First-principles data

AlB5N6 [P3m1], -3.6% biaxial strain in the (10-10) plane
functional: PBE0@PBE
calculated band gap: 5.44 eV

Sr2ScO3F [P4/nmm, No. 129]
functional: DD-r2SCANH
calculated band gap: 6.46 eV
experiment: Sr2ScO3F (K2MgF4-type layered perovskite, I4/mmm): band gap 5.38 eV (powder, diffuse reflectance spectroscopy)

Zr4PSe5 [C2/m, No. 12], ε_biax = +2.4% in the (001) plane, all other strains zero
functional: r2SCAN+D3(BJ)-ATM+SOC
calculated band gap: 0.00 eV

Sn2As2Se5 [P-3m1, No. 164], P-3m1 chemical order, 14% hetero-pairs
functional: r2SCAN+rVV10
calculated band gap: 0.00 eV

Zr2Mo2CN3 [Imm2, No. 44], uniaxial strain ∥ [010]: +1%, transverse dimensions constant
functional: r2SCAN
calculated band gap: 0.00 eV

Ni3CuInBi [P3m1, No. 156]
functional: TM
calculated band gap: 0.00 eV

Co3CuAl3 [R3m, No. 160], uniaxially strained by -1.5% along [0001]
functional: PBEsol+DMFT
calculated band gap: 0.00 eV

C4H5I3O3 [P-1, No. 2], 6 GPa
functional: MS-PBEl
calculated band gap: 1.85 eV

C5H5ClIN [P21/m, No. 11], uniaxially strained by -1.5% along [001]
functional: HSE06+D3
calculated band gap: 3.07 eV

NbCoNiAl [P4/nmm]
functional: PBEsol
calculated band gap: 0.00 eV

YFe [P63/mmc, No. 194]
functional: PBEsol
calculated band gap: 0.00 eV

PbN3Cl [P21/m, No. 11]
functional: r2SCANh
calculated band gap: 3.85 eV